Zr2Ir (space group No. 140) | DFT (PBEsol) | average volume per atom: 20 Å³/atom
AlN (space group No. 225) | WC | average volume per atom: 8 Å³/atom [experimental value: AlN (P63mc): volume 10.43 Å³/atom (diffraction)]
ordered Si0.5Ge0.25Sn0.25 (space group No. 156) | PET-MAD-S 1.6 (machine-learned potential) | average volume per atom: 24 Å³/atom
NbW2ReS8 (space group No. 25) | rev-vdW-DF2 | average volume per atom: 18 Å³/atom
YAlGaN3 (space group No. 9) | PET-OMat-S (machine-learned potential) | average volume per atom: 13 Å³/atom
SrTiTe3 (space group P63/mmc) | DFT (PBE) | average volume per atom: 31 Å³/atom
InBiSb6Te12 (space group No. 6) | PET-OMat-S+D3(BJ) (machine-learned potential) | average volume per atom: 32 Å³/atom
CaPbSnHfO6 (space group Pmm2) | MACE-MPA-0 (machine-learned potential) | average volume per atom: 14 Å³/atom
Sn4As3 (space group No. 166) | MACE-MPA-0 (machine-learned potential) | average volume per atom: 26 Å³/atom [experimental value: volume 24.76 Å³/atom (diffraction)]
RbK3Se2Br12 (space group P-4m2) | PET-OMat-S (machine-learned potential) | average volume per atom: 35 Å³/atom
TiVZn6 (space group No. 123) | DFT (PBE) | average volume per atom: 14 Å³/atom
Al7InSb7As (space group Cm) | DFT (PBEsol) | average volume per atom: 29 Å³/atom
CdZn2Se3 (space group No. 44) | DFT (PBE) | average volume per atom: 26 Å³/atom
Sn2Si5C (space group P-42m) | r2SCAN meta-GGA | average volume per atom: 20 Å³/atom
CsNaF3 (space group No. 221) | DFT (PBE) (remark: doubtful) | average volume per atom: 19 Å³/atom
BiSbTe3 (space group No. 8) | PBE+D3(BJ) | average volume per atom: 33 Å³/atom